First-principles data

At the PBE level, a neutral aluminum vacancy (V_Al) in La2Co2AlAs in P4mm (24-atom cell, from the pure elements) shows a formation energy of 2.44 eV.

According to r²SCAN, the (110) surface of B2 NiAl in Pm-3m (6.1 Å film) has a vacuum work function of 4.84 eV. When it is measured, the work function is 4.8 eV (single crystal, (110) face).

At the rev-vdW-DF2 level, CoI2 in P-3m1 shows an atomic volume of 26.7 Å^3/atom.

At the r²SCAN level, C54 TiSi2(001) in Fddd (17.0 Å film) shows a density of states within about 0.2 eV of the Fermi energy of 0.467 states/eV per atom.

At the PBEsol level, a gallium-for-germanium substitution (Ga_Ge) (site 2 of 4) in Ge3C in P-4m2 (8.33% Ga) shows a density of states within about 0.4 eV of the Fermi energy of 0.125 states/eV per atom.

According to PBEsol, a neutral gallium vacancy (V_Ga) in InGa2P3 in Cm (30-atom cell, from the pure elements) has a formation energy of 4.31 eV.

At the HSE06 level, clinopyroxene MgGeO3(001) in C2/c (10.2 Å film) shows a conduction band minimum below the vacuum level of 3.35 eV.

According to AM05, MgCdSe2(11-20) in P3m1 (4.3 Å film) has an IP of 6.19 eV.

According to PBEsol, a copper-for-nickel substitution (Cu_Ni) in FeNiB2 in I-4m2 (10% Cu) has a density of states within about 0.4 eV of the Fermi energy of 0.550 states/eV per atom, a spin polarization around the Fermi energy of -37.63 %, a net magnetic moment of the simulation cell (spin only) of 7.882 μB and a largest atomic spin magnetic moment of 1.075 μB.

According to PBEsol, RhNi in P-6m2 has a unit-cell parameter a of 2.619 angstrom, a c-axis length of 4.131 angstrom, a ρ of 10.93 g/cm^3, an average nearest-neighbor distance ⟨dNN⟩ of 2.560 angstrom and a mean nearest-neighbour (NN) distance of nickel for a coordination number of 12 of 2.590 angstrom.

At the r²SCAN+rVV10 level, a neutral tungsten antisite on the sulfur site (W_S) (site 2 of 3) in TaWS3Te in P3m1 (24-atom cell) shows a density of states within about 0.4 eV of the Fermi energy of 0.379 states/eV per atom.

At the PBE0 level, In5AlSb6 in Pmm2 (remark: doubtful: the step to a band edge, which was taken from another method's bands, may not hold here) shows a calculated widest DOS gap near the Fermi level EF of 1.348 eV and a calculated energy of the lowest unoccupied state relative to the highest occupied state of 1.348 eV.

At the PW91 level, Ti2IrPtSi4 in Pm shows a density of states within about 0.4 eV of the Fermi energy of 0.482 states/eV per atom.

According to PBE+D3(BJ), In substituting for Ge (next to 1 Ge and 3 Sn) in SnGeSi in P3m1 (1 in 8) has a substitutional energy of 0.66 eV.

According to PBEsol, LuReNiAl(110) in F-43m (8.9 Å film) has a surface energy per unit area of 1.39 J/m².

At the r²SCAN level, the (110) surface of ZnCdO2 in P4/mmm (4.6 Å film) shows an IP of 4.75 eV.

According to PBEsol, MoW2O9 in P-3m1 (remark: doubtful: the gap is so narrow that the bands may be inverted) has a me* of 0.22 mₑ.

At the PBE level, RuPdGe2 in P21 shows a closest atom–atom distance of 2.471 angstrom.

At the PET-OMAD-S (machine-learned potential) level, Cd2HgSeTe2(11-20) in P3m1 (9.0 Å film) shows a surface energy per unit area of 0.21 J/m².

At the PBEsol level, a phosphorus-for-oxygen substitution (P_O) in Ti2N2O in Cmc21 (1 in 6) (remark: doubtful: it relaxed to a cell whose proportions differ from the given one's by over 8%) shows a net magnetic moment of the simulation cell (spin only) of 0.999 μB and a largest atomic spin magnetic moment of 0.300 μB.

At the HSE06@PBE level, a freestanding sheet of orthorhombic GeSe (4 layers) shows a conduction band minimum below the vacuum level of 3.52 eV. Measurements on GeSe (Pnma) find an electron affinity of 4.27 eV (ionisation energy less the band gap).

At the r²SCAN level, a neutral aluminum vacancy (V_Al) (next to 6 Al and 4 Ir) in MoRu2Ir2Al4 in P3m1 (36-atom cell) (remark: doubtful: a label or description may not fit the structure that was computed) shows an average outward displacement of the defect's nearest neighbors of -0.214 angstrom.

According to rev-vdW-DF2, Ge3SnSi2N8 in Pm (remark: doubtful: the cell and its end members may not have kept one structure) has a ΔE_mix vs. P-6 Ge3Si3N8 and P-6 Ge3Sn3N8 of 62.95 meV per atom.

According to PBE+D3, GeSi2O6 in C2 has a calculated widest DOS gap near the Fermi level EF of 4.736 eV and a calculated energy of the lowest unoccupied state relative to the highest occupied state of 4.736 eV.

According to PBEsol, a carbon-for-nitrogen substitution (C_N) in c-BN (1 in 27) has a substitutional energy of 4.69 eV.

According to SevenNet-l3i5 (machine-learned potential), the (110) surface of zinc-blende CdTe in F-43m (9.1 Å film) has a surface energy per unit area of 0.17 J/m².

At the PBE+D3(BJ) level, AgCuIn2S4(100) in I-4 (5.6 Å film) (remark: doubtful: it includes the strain energy of another functional's geometry) shows a surface energy per unit area of 1.00 J/m².

At the r²SCAN level, Ti3Nb2Ru5 in P2/m shows a density of states within about 0.4 eV of the Fermi energy of 0.731 states/eV per atom.

At the r²SCAN+D4 level, neutral interstitial oxygen (O_i) in Sb4Se3Te3 in P1 (30-atom cell, from the pure elements) (remark: doubtful: it includes the strain energy of another functional's geometry) shows a formation energy of -1.08 eV.

At the PBEsol level, a thin (010)-oriented layer of Ag2InSn (about 10 Å thick (on the ordered crystal's own axes)) shows a vacuum work function of 4.22 eV.

According to PBEsol, Zn3STe2 in I-4m2 has a me* of 0.09 mₑ.

According to PBEsol, a freestanding sheet of HfZr3Sn4Se16 has an average nearest-neighbor distance ⟨dNN⟩ of 2.679 angstrom, a vertical height h between the lowest and highest atoms of 3.196 angstrom, a unit-cell parameter a of 13.36 angstrom, a b lattice parameter of 14.84 angstrom, a mean nearest-neighbour (NN) distance of hafnium for a coordination number of 6 of 2.665 angstrom and a mean nearest-neighbour (NN) distance of zirconium for a coordination number of 6 of 2.688 angstrom.